Computed values

Experimentally, TiCoSb (F-43m) has a = 5.883 Å (C1b half-Heusler, X-ray powder diffraction). rev-vdW-DF2 gives half-Heusler titanium cobalt antimonide a lattice constant a of 5.859 Å.

In the lab, Ru2Si3 (Pbcn) shows a = 10.991, b = 8.905, c = 5.495 Å (diffraction, on the paper's own axes). r2SCAN-L predicts that orthorhombic ruthenium sesquisilicide has a lattice constant a of 11.136 Å, a lattice constant b of 8.985 Å and a lattice constant c of 5.563 Å.

In the lab, CaMg2Bi2 (P-3m1) shows a = 4.724, c = 7.651 Å (173 K, diffraction). r²SCAN predicts that CaMg2Bi2 (space group P-3m1) has a lattice constant a of 4.746 Å and a lattice constant c of 7.694 Å.

Experiment gives NaAlGe (P4/nmm) a = 4.163, c = 7.415 Å (anti-PbFCl type, single crystal, single-crystal XRD). r2SCAN+D4 predicts that NaAlGe (space group P4/nmm) has a lattice constant a of 4.133 Å and a lattice constant c of 7.322 Å.

In the lab, Nb5Ga3 (I4/mcm) shows a = 10.306, c = 5.07 Å (W5Si3 type). AM05 predicts that Nb5Ga3 (space group I4/mcm) has a lattice constant a of 10.234 Å and a lattice constant c of 5.013 Å.

Experimentally, TiN (Fm-3m) has a = 4.242 Å (cubic). BLYP gives rock-salt TiN (space group Fm-3m) a lattice constant a of 4.294 Å.

DFT-LDA gives CrB-type ZrPd a lattice constant a of 3.298 Å, a lattice constant b of 10.212 Å and a lattice constant c of 4.290 Å.

DFT-LDA gives K3Mo10O30 (space group C2/m) a lattice constant a of 17.780 Å, a lattice constant b of 7.481 Å, a lattice constant c of 9.675 Å and a cell angle β of 117.04 degrees.